Calculated properties

PBEsol+DMFT at 600 K with a fixed double counting gives L21 Co2HfSi (double counting: fixed, kelvin: 600) a relative DMFT spectral weight of the magnetic ions at the poorer gap edge (taken as 0 for no gap or a gap set by a wide band) of 0.0 %. r2SCAN+rVV10 predicts that VMnNi2Sb2 in P2_1/m has a ΔH_f of -0.18 eV atom⁻¹. HSEsol gives Ag3AuBr6 in P2/m a total magnetic moment per atom of 0.00 Bohr magnetons per atom. r2SCAN+rVV10 gives BaCu2As4 in Fddd a shear modulus G of 19 GPa and a Young's modulus of elasticity of 51 GPa. HSE06 hybrid DFT predicts that chalcopyrite NaPN2 in I-42d has a computed direct band gap of 6.33 eV. r2SCAN+U gives LiBeMoO3 in P63mc a ΔH_f of -2.25 eV atom⁻¹. r2SCAN meta-GGA gives Cs2Li2PbO4 in P-1 a density of 5.15 g cm⁻³, a decomposition energy (negative if stable) of 56 meV per atom and an atomization energy per atom of 3.57 eV atom⁻¹. r2SCAN meta-GGA predicts that Li4NiRh3O8 in R-3m has a density of 5.89 g cm⁻³, a decomposition energy (negative if stable) of -1 meV per atom, an atomization energy per atom of 4.59 eV atom⁻¹ and a density of states at the Fermi level of 0.12 per eV per atom. GGA-PBE gives NiSeO3 in Pnma a maximum atomic magnetic moment μ_max of 1.50 μ_B, a spontaneous magnetization of 0.00 T and an E(lowest non-FM order) − E(FM) of -67 meV per magnetic atom. Experiment gives it an ordered moment of 2.11 μB (perovskite, for Ni, 2.3 K, neutron powder diffraction). HSE06 hybrid DFT gives NaNbTe2 in P6_3/mmc a computed E_gap of 0.87 eV. r2SCAN meta-GGA gives CuMn3Cr4O12 in Imm2 a ΔH_f of -2.02 eV atom⁻¹. r2SCAN+U+rVV10 predicts that BaGeO3 in P63mc (no spin) has a density of 6.17 g cm⁻³. When BaGeO3 (hexagonal) is measured, the density is 4.73 g/cm³. r2SCAN meta-GGA gives Au6IBr3 in Cmcm a ΔH_f of -0.08 eV atom⁻¹. r2SCAN+rVV10 predicts that Bi4Th3O11I2 in Cm has a V/N of 18.2 Å³ per atom. r2SCAN+U gives NiAuF4 in P2/m a ΔH_f of -1.53 eV atom⁻¹. r2SCAN meta-GGA gives V3NiB3 in Cmcm a ΔH_f of -0.74 eV atom⁻¹. rev-vdW-DF2 gives PbLuAuSe3 in Cmc2_1 a V/N of 26.5 Å³ per atom. DD-r2SCANH with spin-orbit coupling predicts that α-thorium tetrachloride has a smallest vertical gap relative to the band gap E_g, both from DD-r2SCANH of 0.09 eV. r2SCAN meta-GGA predicts that NiFe2VO6 in C2 has a V/N of 9.8 Å³ per atom. r2SCAN+U+rVV10 predicts that Tl3Fe2Cl9 in P-3m1 has a density of 5.04 g cm⁻³ and a decomposition energy (negative if stable) of 16 meV per atom. GGA-PBE predicts that Co3Rh4Ga in Im-3m has a total magnetic moment per atom of 1.16 Bohr magnetons per atom. r2SCAN+U predicts that Cs2NiPdF6 in P-3m1 has a total magnetic moment per atom of 0.00 Bohr magnetons per atom. r2SCAN+rVV10 predicts that RaBaSiS4 in Pnma has a computed direct band gap of 3.51 eV. GGA-PBE gives Nb3IrB3 in Cmcm a density of 9.97 g cm⁻³, an atomization energy per atom of 7.45 eV atom⁻¹ and a density of states at the Fermi level of 0.31 per eV per atom. r2SCAN+rVV10 gives ClO2F in Cc a ΔH_f of -0.31 eV atom⁻¹. r2SCAN+U predicts that Al3CrO5(OH)2 in Cc has a density of 4.04 g cm⁻³ and a decomposition energy (negative if stable) of 54 meV per atom. HSE06 hybrid DFT predicts that sodium silanide (NaSiH3) in R3m has a computed direct band gap of 3.35 eV. r2SCAN meta-GGA predicts that CsRbO in P2/m has a density of 4.06 g cm⁻³. r2SCAN meta-GGA gives NaBeH3 in Pm-3m a density of 1.58 g cm⁻³ and an atomization energy per atom of 2.49 eV atom⁻¹. HSE06 hybrid DFT gives clinocervantite (diantimony tetroxide) a computed direct band gap of 3.57 eV. Experimentally, SbO2 (Pna21) has a band gap of 3.26 eV (powder, UV-vis absorption at room temperature). r2SCAN meta-GGA gives Cs2SiTe3O12 in R-3m a ΔH_f of -1.59 eV atom⁻¹. r2SCAN+rVV10 predicts that Sr2CuPdO4 in P2_1/m has a maximum atomic magnetic moment μ_max of 0.51 μ_B, a spontaneous magnetization of 0.00 T and an E(lowest non-FM order) − E(FM) of -102 meV per magnetic atom.